MgCaTe2 in Pna21, no. 33; HSE06; theoretical E_gap 2.75 eV
vanadium(III) fluoride in R-3c, no. 167; r2SCAN+U+rVV10; largest atom-resolved magnetic moment 1.55 μ_B; μ_0M_s 0.49 T; E(lowest non-FM order) − E(FM) 1 meV per magnetic atom
OsLa2I2 in P-3m1, no. 164; PBE; calculated density 6.26 g/cm^3; decomposition energy ΔE_d (compound minus competing phases) 217 meV atom⁻¹; cohesion energy 4.69 eV/atom
RhCsO2 in C2/m, no. 12; r²SCAN; largest atom-resolved magnetic moment 0.48 μ_B; μ_0M_s 0.12 T
WMnO5 in P-1, no. 2; r2SCAN+U; V/N 10.5 Å³ per atom
PtMnK4S4 in C2/c, no. 15; r²SCAN; heat of formation -1.17 eV/atom
KPdAlCl6 in P-1; r2SCAN+rVV10; V/N 28.1 Å³ per atom
CaBa2As2 in Cmc21, no. 36; PBE; calculated density 4.24 g/cm^3; cohesion energy 3.48 eV/atom
Eu3Ge2 in P4/mbm, no. 127; PBE; calculated density 7.02 g/cm^3; decomposition energy ΔE_d (compound minus competing phases) 51 meV atom⁻¹; cohesion energy 3.28 eV/atom; Fermi-level density of states 1.41 per eV per atom
LuRb2Br4Cl in Cmcm, no. 63; PBE; magnetization M 0.00 μ_B/atom
Gd2RhIr in Fm-3m; r²SCAN; V/N 20.5 Å³ per atom
Sr2NiSbO6 in I4/m, u: 12.0, double counting: following, kelvin: 600; PBEsol+DMFT at 600 K with U = 12 eV; magnetic-ion share of the DMFT DOS at the gap edge where that share is smaller (0 if gapless or if a wide band sets the gap) 0.0 %
scandium dihydride in Cmce, no. 64; PBE; V/N 8.9 Å³ per atom [observed: ScH2 (Fm-3m): volume = 9.12 Å³/atom (diffraction)]
HfFeIr2 in Fm-3m; r²SCAN; largest atom-resolved magnetic moment 3.43 μ_B; μ_0M_s 0.85 T; absolute spin polarisation at the Fermi level 23 %; E(lowest non-FM order) − E(FM) 31 meV per magnetic atom
chalcopyrite CuBSe2 in I-42d; r2SCAN, on the structure from r2SCAN; optical relative permittivity at the r²SCAN level 8.85
AuAgBr3Cl in Cc, no. 9, no spin; r2SCAN+rVV10; heat of formation -0.37 eV/atom
calcium scandate in Cmcm, no. 63; PBE; calculated density 3.81 g/cm^3; decomposition energy ΔE_d (compound minus competing phases) 12 meV atom⁻¹; cohesion energy 6.60 eV/atom [observed: CaSc2O4 (Pnma): density = 3.89 g/cm³]
Re5V3B4 in Pm, no. 6; r²SCAN; bulk modulus K 345 GPa
NbI2 in I4/mmm; r2SCAN+rVV10; heat of formation -0.53 eV/atom
La3Y2NiPb3 in P63/mcm; PBE; magnetization M 0.00 μ_B/atom
CsLuSnS4 in C2/m; r2SCAN+rVV10; calculated density 4.40 g/cm^3; cohesion energy 4.43 eV/atom
Bi3Ba2Rb2 in I213, no. 199; r²SCAN; largest atom-resolved magnetic moment 0.36 μ_B; μ_0M_s 0.00 T; absolute spin polarisation at the Fermi level 0.0 %; E(lowest non-FM order) − E(FM) -25 meV per magnetic atom
ZnFe2F8 in C2/m; HSE06; redshift of the HSE06 gap E_g upon FM alignment of the moments 0.51 eV; E_g (HSE06, FM) 3.95 eV
InSiI5 in C2/c, no. 15; r2SCAN+rVV10; theoretical E_g (direct) 1.58 eV